First-principles data

- monoclinic Sc₂Pd₂Zn in C2/m: GGA-PBEsol volume 17.6 Å³ per atom
- tetragonal NbRh₂Al₃ in P4/mmm: r2SCAN-L volume 14.4 Å³ per atom
- tetragonal CsNaS in P4₂/mmc: LDA volume 33.9 Å³ per atom [measured: CsNaS (P4/nmm): volume = 30.43 Å³/atom (diffraction)]
- MgZnIn4O8 in R3m: r²SCAN volume 12.6 Å³ per atom
- tetragonal ordered Mg₀.₈Zn₀.₂O in I4/m, (100) biaxial strain, ε = +0.5%: LDA volume 9.3 Å³ per atom
- trigonal VTa₄NbC₆ in P3m1: PET-MAD-S 1.6 (machine-learned potential) volume 10.8 Å³ per atom
- monoclinic In₃Al₂GaP₆ in C2/m: GGA-PBEsol volume 18.2 Å³ per atom
- Ti3MoRu2 in Cmmm: r²SCAN volume 14.8 Å³ per atom
- orthorhombic ordered ZnS₀.₂₅Te₀.₇₅ in Amm2: GGA-PBEsol volume 25.6 Å³ per atom
- orthorhombic Ba₄SeS₂Te in Pmmm, uniaxial strain ε = +1% along [001]: N12 volume 35.9 Å³ per atom
- monoclinic ZrSSe in C2/m: rVV10 volume 25.4 Å³ per atom
- Sc2CoIn in P4/mmm, -1% biaxial strain in the (100) plane: GGA-PBEsol volume 18.0 Å³ per atom
- YZrCu2Ga2 in P-6m2: r²SCAN volume 17.9 Å³ per atom
- tetragonal MoMn₄ in I4/m: MACE-MPA-0 (machine-learned potential) volume 12.2 Å³ per atom
- monoclinic In₃AlP₃As in Cm: r²SCAN volume 24.9 Å³ per atom
- monoclinic PbSn₅Se₆ in C2/m: rev-vdW-DF2 volume 27.5 Å³ per atom
- trigonal Hf₂ZrS₃Se₃ in P3m1, under 2 GPa pressure: optPBE-vdW volume 23.3 Å³ per atom
- tetragonal Bi₂OS₂ in P4/nmm, (110) biaxial strain, ε = -1.5%: r2SCAN+D3(BJ) volume 21.1 Å³ per atom
- Sn3Ge3C4 in R3m: PET-OMat-S (machine-learned potential) volume 17.7 Å³ per atom
- orthorhombic ZrNbNiSi₃ in Amm2: r²SCAN volume 15.6 Å³ per atom
- tetragonal CdHg₂ZnTe₄ in I-4: r2SCAN+D3(BJ)-ATM volume 33.0 Å³ per atom
- trigonal ordered Ge₀.₇₅Si₀.₂₅ in P3m1: PET-OMat-S (machine-learned potential) volume 22.9 Å³ per atom
- orthorhombic HfTi₂Re in Immm: HSE06 volume 17.6 Å³ per atom
- delafossite silver aluminate in R-3m, uniaxial strain ε = -0.75% along [1-100]: r²SCAN volume 10.9 Å³ per atom [measured: unstrained AgAlO2 (P63/mmc): volume = 11.09 Å³/atom (diffraction)]